First-principles data

| Formula | Space group | Functional | Mean atomic volume [Å^3/atom] | observed |
|---|---|---|---|---|
| NiAgZnBi2 intermetallic | P1 | r2SCAN+rVV10 | 21.9 | - |
| V3MoO6 | Ia-3 | r2SCAN+U | 10.9 | - |
| ZnSiO2 | P1 | r2SCAN | 15.1 | - |
| niobium germanide (NbGe3) | P2_1/c | r2SCAN | 19.0 | - |
| strontium ruthenium silicide (SrRuSi) | P4/nmm | r2SCAN | 25.5 | - |
| Ti2S3 | C2/m | r2SCAN+rVV10 | 17.3 | - |
| V2Hf5Cr4Sc2Ba8As2O20 | P4/mmm | r2SCAN | 15.6 | - |
| magnesium oxide (Mg5O3) | P4/nmm | r2SCAN | 12.4 | - |
| CrSi3 | P-1 | r2SCAN | 12.8 | - |
| Cu3Ga5P2Se6 | I-43m | r2SCAN+rVV10 | 21.1 | - |
| marcasite-type MnSb2 | Pnnm | PBEsol | 20.7 | - |
| calcium manganese fluoride (CaMn2F6) | Pbcn | r2SCAN+U | 13.0 | - |
| Ti2GeO2 | C2/m | r2SCAN | 12.4 | - |
| GeTaN3 | P21/m | r2SCAN | 12.2 | - |
| magnesium chromium telluride (MgCr2Te4) | Fd-3m | HSE06+D3 | 26.3 | - |
| RuSi2O6 | C2 | r2SCAN | 14.2 | - |
| strontium bismuth oxide (Sr3BiO5) | C2/c | r2SCAN | 16.9 | - |
| Mn3Li2SiO6 | P31m | r2SCAN+U | 11.8 | - |
| PbPd2TiO5 | Pmma | r2SCAN | 12.8 | - |
| Ni2O(SO4)2·9H2O | P1 | r2SCAN+rVV10 | 8.4 | - |
| Cu5O4F | P-1 | r2SCAN | 11.2 | - |
| yttrium disilicide | R-3m | r2SCAN | 20.1 | YSi2 (P6/mmm): volume 17.53 Å³/atom (diffraction) |
| Fe8V7O24 | R3 | r2SCAN+U | 10.3 | - |
| strontium magnesium oxide (Sr2Mg3O5) | Cmcm | r2SCAN | 12.8 | - |